Simulation summary

Calculations on Ti5Ge (Cmmm) with r2SCAN yield a maximum local magnetic moment of 0.74 μB, a saturation magnetisation μ_0M_s of 0.00 T and a Fermi-level spin polarization magnitude of 0.00 %.

With r2SCAN, we obtain for Sn2C (P-3m1) (remark: the magnetic order is undecided) a maximum local magnetic moment of 0.20 μB, a saturation magnetisation μ_0M_s of 0.00 T, a Fermi-level spin polarization magnitude of 0.00 % and a FM stabilisation energy against the most favourable competing order of -1 meV per magnetic atom.

With r2SCAN+U, we obtain for iron(II) molybdate (P-1, #2) a maximum local magnetic moment of 3.98 μB, a saturation magnetisation μ_0M_s of 0.00 T and a FM stabilisation energy against the most favourable competing order of -61 meV per magnetic atom.

With r2SCAN, we obtain for Ru2MnV (Fm-3m, #225) a maximum local magnetic moment of 3.56 μB, a saturation magnetisation μ_0M_s of 0.88 T, a Fermi-level spin polarization magnitude of 84 % and a FM stabilisation energy against the most favourable competing order of 20 meV per magnetic atom.

Calculations on MnHf2TaN5 (C2/m) with r2SCAN yield a maximum local magnetic moment of 3.70 μB, a saturation magnetisation μ_0M_s of 0.00 T and a FM stabilisation energy against the most favourable competing order of -171 meV per magnetic atom.

In experiments on Fe2O3 (hematite, R-3c), the ordered moment is 4.9 μB (for Fe, bulk). In experiments on Fe2O3 (γ), the saturation magnetisation is 0.52 T (298 K). Calculations on ferric oxide (C2/m, #12) with r2SCAN+U+rVV10 yield a maximum local magnetic moment of 3.90 μB, a saturation magnetisation μ_0M_s of 0.00 T and a FM stabilisation energy against the most favourable competing order of -261 meV per magnetic atom.

With r2SCAN, we obtain for Ga4Co7Cr5 (P-43m, #215) a maximum local magnetic moment of 2.59 μB, a saturation magnetisation μ_0M_s of 0.58 T and a Fermi-level spin polarization magnitude of 79 %.

With r2SCAN, we obtain for Y4InN5 (P3m1) a maximum local magnetic moment of 0.25 μB, a saturation magnetisation μ_0M_s of 0.01 T, a Fermi-level spin polarization magnitude of 61 % and a FM stabilisation energy against the most favourable competing order of 6 meV per magnetic atom.

With r2SCAN, we obtain for Al2FeW2Si4 (I4/mmm, #139) a maximum local magnetic moment of 1.32 μB, a saturation magnetisation μ_0M_s of 0.00 T, a Fermi-level spin polarization magnitude of 0.00 % and a FM stabilisation energy against the most favourable competing order of -37 meV per magnetic atom.

Calculations on Ba5Sb3 (P63/mcm, #193) with r2SCAN+rVV10 (remark: the magnetic order is undecided) yield a maximum local magnetic moment of 0.06 μB and a saturation magnetisation μ_0M_s of 0.03 T.

With r2SCAN, we obtain for TiCu3Au2 (I4/mmm) a maximum local magnetic moment of 0.70 μB, a saturation magnetisation μ_0M_s of 0.00 T, a Fermi-level spin polarization magnitude of 0.00 % and a FM stabilisation energy against the most favourable competing order of -12 meV per magnetic atom.

Calculations on Zn3AlCrN4 (P21/c) with r2SCAN yield a maximum local magnetic moment of 2.53 μB and a FM stabilisation energy against the most favourable competing order of -3 meV per magnetic atom.

With r2SCAN, we obtain for Al3VZr2 (P63/mmc, #194) a maximum local magnetic moment of 2.11 μB, a saturation magnetisation μ_0M_s of 0.00 T, a Fermi-level spin polarization magnitude of 0.00 % and a FM stabilisation energy against the most favourable competing order of -220 meV per magnetic atom.

With r2SCAN, we obtain for Al4Co3Fe (P4/mmm, #123) a maximum local magnetic moment of 1.70 μB, a saturation magnetisation μ_0M_s of 0.10 T and a Fermi-level spin polarization magnitude of 41 %.

With r2SCAN, we obtain for Ni4MnMg (F-43m, #216) a maximum local magnetic moment of 4.01 μB, a saturation magnetisation μ_0M_s of 0.95 T, a Fermi-level spin polarization magnitude of 56 % and a FM stabilisation energy against the most favourable competing order of 32 meV per magnetic atom.

Calculations on Co2Fe6VO20P3 (P1, #1) with r2SCAN+U yield a maximum local magnetic moment of 3.91 μB, a saturation magnetisation μ_0M_s of 0.00 T and a FM stabilisation energy against the most favourable competing order of -76 meV per magnetic atom.

With r2SCAN+U+rVV10, we obtain for MoV2O7 (P21, #4) (remark: the magnetic order is undecided) a maximum local magnetic moment of 0.84 μB, a saturation magnetisation μ_0M_s of 0.22 T and a FM stabilisation energy against the most favourable competing order of 0.0 meV per magnetic atom.

Calculations on CrGeO4H (P21, #4) with r2SCAN yield a maximum local magnetic moment of 2.36 μB, a saturation magnetisation μ_0M_s of 0.00 T and a FM stabilisation energy against the most favourable competing order of -5.4 meV per magnetic atom.

Experiment gives NiTeO3 (Pnma) an ordered moment of 1.88 μB (for Ni, along b, 2.5 K, neutron powder diffraction). Calculations on NiTeO3 (Pnma) with r2SCAN+U+rVV10 yield a maximum local magnetic moment of 1.69 μB, a saturation magnetisation μ_0M_s of 0.00 T and a FM stabilisation energy against the most favourable competing order of -26 meV per magnetic atom.

With r2SCAN, we obtain for Al8FeMo2 (C2/m, #12) a maximum local magnetic moment of 2.16 μB, a saturation magnetisation μ_0M_s of 0.00 T, a Fermi-level spin polarization magnitude of 0.00 % and a FM stabilisation energy against the most favourable competing order of -11 meV per magnetic atom.

Calculations on BeMn2F6 (C2/c) with r2SCAN+U yield a maximum local magnetic moment of 4.23 μB, a saturation magnetisation μ_0M_s of 0.00 T and a FM stabilisation energy against the most favourable competing order of -10 meV per magnetic atom.

With r2SCAN, we obtain for Ba5CuC2O2 (Pm) (remark: the magnetic order is undecided) a maximum local magnetic moment of 0.05 μB, a saturation magnetisation μ_0M_s of 0.01 T and a Fermi-level spin polarization magnitude of 6 %.

Calculations on MoCo3Ni3 (Pmmn) with r2SCAN (remark: the magnetic order is undecided) yield a maximum local magnetic moment of 2.13 μB, a saturation magnetisation μ_0M_s of 0.81 T and a Fermi-level spin polarization magnitude of 28 %.

With r2SCAN+U, we obtain for AlVBO4 (P4122) a maximum local magnetic moment of 1.93 μB, a saturation magnetisation μ_0M_s of 0.00 T and a FM stabilisation energy against the most favourable competing order of -510 meV per magnetic atom.

With r2SCAN, we obtain for Bi2PdCo2 (I4/mmm, #139) a maximum local magnetic moment of 1.87 μB, a saturation magnetisation μ_0M_s of 0.42 T, a Fermi-level spin polarization magnitude of 37 % and a FM stabilisation energy against the most favourable competing order of 7 meV per magnetic atom.

Calculations on V2Si (I4/mcm) with r2SCAN (remark: the magnetic order is undecided) yield a maximum local magnetic moment of 0.25 μB, a saturation magnetisation μ_0M_s of 0.17 T, a Fermi-level spin polarization magnitude of 16 % and a FM stabilisation energy against the most favourable competing order of 1.5 meV per magnetic atom.

With r2SCAN+U, we obtain for BaLaFe3O7 (Cmm2) a maximum local magnetic moment of 3.74 μB, a saturation magnetisation μ_0M_s of 0.00 T and a FM stabilisation energy against the most favourable competing order of -176 meV per magnetic atom.

Calculations on Co2ZrLu (Fm-3m, #225) with r2SCAN yield a maximum local magnetic moment of 1.33 μB, a saturation magnetisation μ_0M_s of 0.22 T, a Fermi-level spin polarization magnitude of 42 % and a FM stabilisation energy against the most favourable competing order of 74 meV per magnetic atom.

With r2SCAN+rVV10, we obtain for NiLa4Sb5 (P1, #1) a maximum local magnetic moment of 0.60 μB, a saturation magnetisation μ_0M_s of 0.00 T, a Fermi-level spin polarization magnitude of 0.00 % and a FM stabilisation energy against the most favourable competing order of -6 meV per magnetic atom.

With r2SCAN, we obtain for Fe3Co2Al3 (R3m) a maximum local magnetic moment of 2.89 μB, a saturation magnetisation μ_0M_s of 0.00 T, a Fermi-level spin polarization magnitude of 0.00 % and a FM stabilisation energy against the most favourable competing order of -27 meV per magnetic atom.

Calculations on Mn4Fe5 (P4/nmm) with r2SCAN (remark: the magnetic order is undecided) yield a maximum local magnetic moment of 3.80 μB, a saturation magnetisation μ_0M_s of 0.00 T, a Fermi-level spin polarization magnitude of 0.00 % and a FM stabilisation energy against the most favourable competing order of -106 meV per magnetic atom.

With r2SCAN, we obtain for CoY4Si2 (C2/m, #12) a maximum local magnetic moment of 1.44 μB, a saturation magnetisation μ_0M_s of 0.00 T, a Fermi-level spin polarization magnitude of 0.00 % and a FM stabilisation energy against the most favourable competing order of -24 meV per magnetic atom.